DFT-r2SCAN gives B1 Ga1 H3 Na1 O10 P2 in C2/c a calculated least direct gap of 6.07 eV.

DFT-HSE06 predicts that ordered Hf0.75Zr0.25O2 in P-1 has a calculated least direct gap of 5.58 eV, a calculated band gap with spin-orbit coupling of 5.51 eV and a calculated least direct gap with spin-orbit coupling of 5.58 eV.

DFT-HSE06 predicts that the nickel palladium uranium oxide NiPdUO6 in P4_2nm has a calculated least direct gap of 2.44 eV and a calculated band gap with spin-orbit coupling of 2.29 eV.

DFT-HSE06 predicts that the cesium cadmium scandium fluoride CsCdScF6 in Imma has a calculated least direct gap of 6.71 eV and a calculated band gap with spin-orbit coupling of 6.62 eV.

r²SCAN+U gives NaUO2F2 in P21/c a calculated least direct gap of 2.54 eV and a calculated band gap with spin-orbit coupling of 2.17 eV.

DFT-HSE06 predicts that Ba1 Ge1 O4 Sr1 in P2_12_12_1 has a calculated least direct gap of 5.84 eV and a calculated band gap with spin-orbit coupling of 5.83 eV.

DFT-HSE06 gives Am1 Fe1 K1 O6 Sr1 in F-43m a calculated least direct gap of 1.84 eV.

DFT-HSE06 gives C15H15NO4S in P-1 a calculated least direct gap of 3.94 eV and a calculated band gap with spin-orbit coupling of 3.94 eV.

DFT-HSE06 gives TmFeO3 in Pnma (remark: 4f levels left out) a calculated least direct gap of 3.67 eV.

DFT-HSE06 predicts that SnGe2F6 in C2/c has a calculated least direct gap of 4.76 eV, a calculated band gap with spin-orbit coupling of 4.58 eV and a calculated least direct gap with spin-orbit coupling of 4.74 eV.

DFT-HSE06 predicts that Br1 Cl3 Pt1 Rb2 in Amm2 has a calculated least direct gap of 3.24 eV, a calculated band gap with spin-orbit coupling of 3.03 eV and a calculated least direct gap with spin-orbit coupling of 3.03 eV.

GW (G₀W₀@r²SCAN) predicts that Ag1 B1 Hg2 S4 in Pmn2_1 has a calculated least direct gap of 1.64 eV, a quasiparticle weight at valence top of 0.75, a quasiparticle weight at conduction bottom of 0.78, a calculated band gap with spin-orbit coupling of 1.63 eV and a calculated least direct gap with spin-orbit coupling of 1.63 eV.

r²SCAN+rVV10 predicts that the barium strontium manganese selenide BaSrMnSe3 in Pnma has a calculated least direct gap of 2.01 eV.

DFT-HSE06 gives Br1 Cl6 Cs2 Mo1 in P-1 a calculated least direct gap of 1.21 eV.

DFT-HSE06 predicts that Fr3K(TeO3)2 in P-3m1 has a calculated least direct gap of 4.66 eV, a calculated band gap with spin-orbit coupling of 4.51 eV and a calculated least direct gap with spin-orbit coupling of 4.62 eV.

DFT-HSE06 predicts that B2 K2 O6 Zr1 in R-3m has a calculated least direct gap of 5.30 eV and a calculated band gap with spin-orbit coupling of 5.30 eV.

r²SCAN+rVV10 predicts that Ca2ZnSbAs in P21/m has a calculated least direct gap of 0.96 eV and a calculated band gap with spin-orbit coupling of 0.55 eV.

DFT-HSE06 predicts that the calcium manganese oxide CaMn4O8 in P-1 has a calculated least direct gap of 2.46 eV.

DFT-HSE06 predicts that BaRhTaO6 in P312 has a calculated least direct gap of 1.40 eV.

DFT-HSE06 gives Cs2LiAsS4 in Cmc21 a calculated least direct gap of 3.04 eV and a calculated band gap with spin-orbit coupling of 2.99 eV.

DFT-r2SCAN gives Pb3(SeO3)2I2 in C2/c a calculated least direct gap of 3.18 eV and a calculated band gap with spin-orbit coupling of 2.65 eV.

Measurements on Ba1 N1 O2 Ta1 (cubic perovskite, Pm-3m) find a band gap of 1.8 eV (powder, diffuse reflectance). DFT-HSE06 predicts that Ba1 N1 O2 Ta1 in P4/mmm has a calculated least direct gap of 1.55 eV, a calculated band gap with spin-orbit coupling of 1.44 eV and a calculated least direct gap with spin-orbit coupling of 1.44 eV.

DFT-r2SCAN gives tungsten bronze K2LaNb5O15 a calculated least direct gap of 2.76 eV.

GW (G₀W₀@HSE06) gives Ca1 La1 O4 in Cm a calculated least direct gap of 3.33 eV, a distance between the two spins' valence tops of 0.11 eV, a distance between the two spins' conduction bottoms of 3.53 eV, a quasiparticle weight at valence top of 0.76 and a quasiparticle weight at conduction bottom of 0.76.

DFT-HSE06 predicts that Cl1 F4 Ir1 in P2_1 has a calculated least direct gap of 1.60 eV.

DFT-HSE06 predicts that the calcium rhodium phosphide CaRh2P2 in P3_221 has a calculated least direct gap of 0.70 eV, a calculated band gap with spin-orbit coupling of 0.41 eV and a calculated least direct gap with spin-orbit coupling of 0.63 eV.

r²SCAN+U predicts that the zinc molybdenum oxide ZnMo2O4 in Fd-3m has a calculated least direct gap of 2.59 eV.

DFT-HSE06 predicts that the rubidium holmium hafnium sulfide Rb3Ho3HfS8 in R-3m (remark: 4f levels left out) has a calculated least direct gap of 2.85 eV, a calculated band gap with spin-orbit coupling of 2.78 eV and a calculated least direct gap with spin-orbit coupling of 2.78 eV.

DFT-HSE06 predicts that I1 O8 P2 Pu1 in C2/m has a calculated least direct gap of 1.59 eV.

DFT-r2SCAN predicts that the rubidium protactinium uranium oxide Rb3PaU2O9 in P-3m1 has a calculated least direct gap of 1.78 eV and a calculated band gap with spin-orbit coupling of 1.32 eV.

DFT-HSE06 gives the sodium chromium uranium sulfide Na2Cr2US6 in C2/m a calculated least direct gap of 1.78 eV.

DFT-HSE06 predicts that the potassium barium tungsten oxide KBa2WO6 in P2_1/c has a calculated least direct gap of 0.79 eV.